DFT results

DFT-PBEsol gives WSnO4 (Pnna) (+0.5% biaxial strain in the (001) plane) (remark: without LO-TO splitting) an ω_max(Γ) of 951 cm^-1. Experimentally, unstrained WSnO4 (Pnna) has a highest zone-centre phonon of 778 cm⁻¹ (powder, micro-Raman spectroscopy).

DFT-PBEsol predicts that CaAu4Ag2 (I4/mmm) (remark: without LO-TO splitting) has an ω_max(Γ) of 225 cm^-1.

DFT-HSE06 gives hexagonal ZnMoN₂ (P6₃/mmc, #194) (remark: without LO-TO splitting) an ω_max(Γ) of 777 cm^-1.

DFT-PBEsol gives Ga2Al4P3Sb3 (P-4m2) (remark: without LO-TO splitting) an ω_max(Γ) of 410 cm^-1.

DFT-HSE06 predicts that orthorhombic MnAu₅ (Cmmm, #65) (remark: without LO-TO splitting) has an ω_max(Γ) of 165 cm^-1.

DFT-PBEsol gives orthorhombic SrPbTi₂O₆ (Pmm2, #25) (remark: without LO-TO splitting) an ω_max(Γ) of 719 cm^-1.

PET-OMAD-S (machine-learned potential) predicts that cubic LiAgZnIn (F-43m, #216) (remark: without LO-TO splitting) has an ω_max(Γ) of 314 cm^-1.

PET-MAD-S 1.6 (machine-learned potential) gives trigonal NaBiF₆ (P312, #149) (remark: without LO-TO splitting) an ω_max(Γ) of 558 cm^-1.

SevenNet-l3i5 (machine-learned potential) predicts that orthorhombic Mg₂TiO₄ (Imma, #74) (remark: without LO-TO splitting) has an ω_max(Γ) of 776 cm^-1. As measured, Mg2TiO4 (alloy, Fd-3m) has a highest zone-centre phonon of 728 cm⁻¹ (Raman spectroscopy).

MACE-MPA-0 (machine-learned potential) predicts that tetragonal NbAg₄ (I4/m, #87) (remark: without LO-TO splitting) has an ω_max(Γ) of 166 cm^-1.

DFT-r2SCAN gives tetragonal CdO (I4/m, #87) (+1.2% [100] uniaxial strain) (remark: without LO-TO splitting) an ω_max(Γ) of 554 cm^-1. As measured, unstrained CdO (rocksalt, Fm-3m) has a highest zone-centre phonon of 262 cm⁻¹ (infrared measurements).

DFT-PBEsol gives cubic antiperovskite Ca₃GeO (+0.75% [001] uniaxial strain) (remark: without LO-TO splitting) an ω_max(Γ) of 347 cm^-1.

DFT-PBEsol predicts that orthorhombic Al₃InP₂As₂ (Pmm2, #25) (remark: without LO-TO splitting) has an ω_max(Γ) of 422 cm^-1.

DFT-PBEsol gives tetragonal Hf₄CN (I-4m2, #119) (remark: without LO-TO splitting) an ω_max(Γ) of 611 cm^-1.

DFT-PBEsol gives tetragonal Rh₂AgIn (P4/mmm, #123) (in the Rh₂ZnIn lattice) (remark: without LO-TO splitting) an ω_max(Γ) of 235 cm^-1.

DFT-PBEsol predicts that monoclinic YPb₂SbO₆ (C2/m, #12) (applied [001]–[010] shear of +1.5%) (remark: without LO-TO splitting) has an ω_max(Γ) of 719 cm^-1.

BEEF-vdW gives trigonal Pb₂P₂Te₅ (P-3m1, #164) (remark: without LO-TO splitting) an ω_max(Γ) of 233 cm^-1.

DFT-PBEsol gives Al6P5As (P-4m2) (-0.8% uniaxial strain along [001]) (remark: without LO-TO splitting) an ω_max(Γ) of 471 cm^-1.

DFT-PBEsol gives trigonal CsPbTlCl₆ (P312, #149) ((11-20) in-plane biaxial strain of +1%) (remark: without LO-TO splitting) an ω_max(Γ) of 235 cm^-1.

DFT (LDA) predicts that Tl2LiYI6 (Fm-3m) (remark: without LO-TO splitting) has an ω_max(Γ) of 268 cm^-1.

HSE06+D3(BJ) gives trigonal Hf₃S₄Te₂ (P3m1, #156) (remark: without LO-TO splitting) an ω_max(Γ) of 330 cm^-1.

rVV10 gives triclinic Nb₂O₂IBr₃ (P1, #1) (+2% [010] uniaxial strain) (remark: without LO-TO splitting) an ω_max(Γ) of 417 cm^-1.

DFT-PBEsol predicts that tetragonal Co₂PtPd (P4/mmm, #123) (remark: without LO-TO splitting) has an ω_max(Γ) of 234 cm^-1.

DFT-PBEsol predicts that monoclinic Li₂Ga₂SSe₃ (C2, #5) (remark: without LO-TO splitting) has an ω_max(Γ) of 372 cm^-1.

r2SCAN+D4 predicts that orthorhombic CdLuNO (Pmma, #51) (remark: without LO-TO splitting) has an ω_max(Γ) of 536 cm^-1.

r2SCAN+D3(BJ) predicts that HHgCl3 (P-1) (at 1.5 GPa) (remark: without LO-TO splitting) has an ω_max(Γ) of 2604 cm^-1.

PET-OMat-S (machine-learned potential) gives orthorhombic NbW₂RuC₄ (Cmm2, #35) (remark: without LO-TO splitting) an ω_max(Γ) of 655 cm^-1.

DFT-PBEsol gives tetragonal Au₆In (P4/mmm, #123) (remark: without LO-TO splitting) an ω_max(Γ) of 153 cm^-1.

HISS predicts that orthorhombic MnGa (Cmcm, #63) (applied [100]–[010] shear of +3.6%) (remark: without LO-TO splitting) has an ω_max(Γ) of 222 cm^-1.

DFT-PBEsol predicts that tetragonal Ti₄TaCo₃ (P4/mmm, #123) (+0.8% [110] uniaxial strain) (remark: without LO-TO splitting) has an ω_max(Γ) of 324 cm^-1.

PET-MAD-S 1.6 (machine-learned potential) predicts that hexagonal LiBeAs (P6₃mc, #186) (remark: without LO-TO splitting) has an ω_max(Γ) of 517 cm^-1.

r2SCAN+D3(BJ)-ATM gives tetragonal Ca₅Se₄Te (I4/m, #87) ((001) in-plane biaxial strain of -2%) (remark: without LO-TO splitting) an ω_max(Γ) of 237 cm^-1.